First-principles data

rock-salt YbAs by LDA => unit-cell parameter a 5.623 Å [measured: a = 5.698 Å (NaCl type)]
Li2EuGeS4 (I-42m, tetragonal) by r2SCAN (remark: in its own antiferromagnetic order) => net spin moment 0.00 Bohr magnetons per atom
beta-Ge3N4 by vdW-DF3-opt2 => ΔE_f -0.15 eV/atom [measured: Ge3N4 (phase not stated): formation enthalpy -65.3 kJ/mol, or -0.0967 eV/atom (298 K)]
CeRu2Si2 (I4/mmm, tetragonal) by OFR2 => elastic constant C33 230 GPa, elastic constant C44 74.1 GPa, elastic constant C66 121 GPa [measured: C33 121.5 GPa (tetragonal ThCr2Si2-type, 300 K, elastic constants reported in earlier work)]
NbRh3 (Pm-3m) by RPBE => aggregate shear modulus 142 GPa, isotropic Young's modulus 355 GPa, isotropic Poisson's ratio 0.251, elastic constant C11 379 GPa, elastic constant C12 167 GPa, elastic constant C13 167 GPa
Pb3Bi(PO4)3 (Cc, monoclinic) by r2SCAN+D4 => unit-cell parameter a 10.425 Å, b lattice parameter 14.713 Å, cell parameter along the c axis 9.007 Å, unit-cell angle β 125.24 degrees
cubic SiAs2 by optB86b-vdW => average volume per atom 18.7 A^3/atom [measured: volume 18.21 Å³/atom (diffraction)]
spinel FeV2O4 by PBEsol => elastic constant C33 241 GPa, elastic constant C44 52.7 GPa, elastic constant C66 52.7 GPa
Pb2MnO4 (P-421c, tetragonal) by r2SCANh => average volume per atom 15.1 A^3/atom [measured: volume 14.98 Å³/atom (diffraction)]
rock-salt YS (Fm-3m, cubic) by revTPSS => average volume per atom 21.0 A^3/atom [measured: volume 20.65 Å³/atom (diffraction)]
corundum-type V2O3 (R-3c) by AM05 => unit-cell parameter a 4.773 Å, cell parameter along the c axis 14.242 Å [measured: a = 4.94, c = 13.95 Å (D5_1 type (corundum))]
monoclinic ZnWO4 by optB88-vdW => bulk modulus B_0 149 GPa [measured: bulk modulus 145 GPa (wolframite, powder, high-pressure x-ray diffraction)]
Mo (Im-3m) by revPBE => unit-cell parameter a 3.171 Å [measured: a = 3.14 Å (bcc, 298 K)]
CsSc(SeO3)2 (Pnma), on the r2SCAN structure by evGW0 => calculated lowest direct bandgap 7.64 eV [measured: optical gap 5.2 eV (298 K, UV-vis diffuse reflectance)]
defect chalcopyrite ZnGa2S4 (I-4), on the r2SCAN structure by G0W0@PBE => calculated E_g 3.70 eV
Pb5Ge3O11 (P3, trigonal) by vdW-DF-cx => calculated lowest direct bandgap 2.47 eV [measured: band gap 3.2 eV (single crystal, approximate)]